Simulation summary

PBE gives TiTaCoAl [Pmmm] a mean atomic volume of 14.9 A^3/atom. PBE predicts that CaCu5-type lanthanum pentanickel [P6/mmm] has a mean atomic volume of 14.4 A^3/atom. When it is measured, the volume is 14.42 Å³/atom (diffraction). PBE+D3 gives monoclinic Cs2BiSbO4 [C2] (C2 configuration, 100% heteroatomic pairs) a mean atomic volume of 25.2 A^3/atom. MACE-MPA-0 (machine-learned potential) predicts that rhombohedral InGa2AlO6 [R3] (ε_[1-100] = -3%, uniaxial) has a mean atomic volume of 10.3 A^3/atom. rev-vdW-DF2 predicts that monoclinic Pb3ZnO4 [Cm] has a mean atomic volume of 18.9 A^3/atom. PBE predicts that tetragonal Co2Pd [I4/mmm] has a mean atomic volume of 12.5 A^3/atom. MACE-MPA-0 (machine-learned potential) gives T1-phase sodium niobium oxide a mean atomic volume of 12.4 A^3/atom. In experiments on NaNbO3 (Pbcm), the volume is 11.88 Å³/atom (diffraction). PET-OMAD-S (machine-learned potential) predicts that NaCl-type tin(II) selenide has a mean atomic volume of 26.3 A^3/atom. Experimentally, SnSe (Fm-3m) has a volume of 27.27 Å³/atom (diffraction). PBE+U predicts that hexagonal Rb3FeNi2F9 [P63/mmc] has a mean atomic volume of 15.1 A^3/atom. rev-vdW-DF2 gives orthorhombic yttrium sesquiselenide (Y2Se3) [Pnma] (+2% equibiaxial strain in (001)) a mean atomic volume of 24.7 A^3/atom. PET-OMat-S (machine-learned potential) gives rhombohedral Ni3Cu3Sn2 [R3m] (20 GPa) a mean atomic volume of 12.2 A^3/atom. r2SCAN predicts that SiGe [P1] has a mean atomic volume of 19.5 A^3/atom. SevenNet-l3i5 (machine-learned potential) gives VHfCN [P4/mmm] a mean atomic volume of 10.9 A^3/atom. PBEsol gives orthorhombic BaSrRu2O6 [Imm2] (ε_[010] = +3%, uniaxial) a mean atomic volume of 12.5 A^3/atom. PBE+D3(BJ) predicts that ZnGeN2 [P-6m2] (at 12 GPa) has a mean atomic volume of 11.4 A^3/atom. When ZnGeN2 (Pna21) at ambient pressure is measured, the volume is 11.40 Å³/atom (diffraction). PET-OMat-S (machine-learned potential) gives CsCl-type ScAg a mean atomic volume of 20.3 A^3/atom. When ScAg (Pm-3m) is measured, the volume is 19.86 Å³/atom (diffraction).